Simulation summary

Task: estimate the PW91 result for PdIr intermetallic (No. 166) (under biaxial strain of +1.2% in the (0001) plane).
Answer: calculated band gap 0.00 eV

Task: estimate the PBE+D3(BJ) result for vacancy-ordered double perovskite PbCs2Cl6 (+1.5% [111] uniaxial strain).
Answer: calculated band gap 1.44 eV

Task: estimate the PBE0 result for zinc indium aluminum oxide (ZnInAlO4) (No. 160).
Answer: calculated band gap 4.15 eV

Task: estimate the PW91 result for PtNiSi2 (Pmn21) (+1.5% uniaxial strain along [010]).
Answer: calculated band gap 0.00 eV

Task: estimate the PBE0@PBE result for GeSi11 (No. 25).
Answer: calculated band gap 1.76 eV

Q: What does HSE06@PBE give for potassium thallium tin fluoride (KTlSnF6) (No. 156)?
A: The calculated band gap is 5.99 eV.

Task: estimate the GGA-PBEsol result for Cu2GaAlO4 (P-3m1) (+1.2% biaxial strain in the (10-10) plane).
Answer: calculated band gap 1.22 eV
As measured, unstrained CuAl0.5Ga0.5O2 (alloy, R-3m) has a band gap of 2.84 eV (optical absorption).

Q: What does HSE06@PBE give for lutetium gallium oxide (LuGaO3) (No. 194)?
A: The calculated band gap is 4.28 eV.